Simulation summary

| compound | symmetry | theory | result | experimental value |
|---|---|---|---|---|
| rhombohedral ScTeBr | R3m, No. 160 | hybrid DFT (HSE06) | calculated band gap 1.74 eV | - |
| orthorhombic cesium tin fluoride | Pnma, No. 62 | DFT (r2SCAN) | net moment 0.00 μB per atom | - |
| monoclinic Ag₂NiO₂ | C2/m, No. 12 | DFT (r2SCAN) | volume 11.9 Å³ per atom | volume = 11.82 Å³/atom (diffraction) |
| monoclinic Na₂CdS₂ | C2/c, No. 15 | DFT (r2SCAN) | energy of formation -1.09 eV per atom | - |
| tetragonal MnPdF₄ | I-4m2, No. 119 | r²SCAN+U | net moment 0.00 μB per atom | - |
| monoclinic Na₃BaBiO₅ | C2/m, No. 12 | r²SCAN+rVV10 | density 5.27 g/cm³; cohesive energy 4.06 eV/atom | - |
| tetragonal KIr₂Ge₂ | I4/mmm, No. 139 | DFT-PBEsol | density 9.89 g/cm³; states at Fermi level 0.42 per eV per atom | - |
| tetragonal Sc₂Ni₂GeTe | P-4m2, No. 115 | DFT (r2SCAN) | net moment 0.00 μB per atom | - |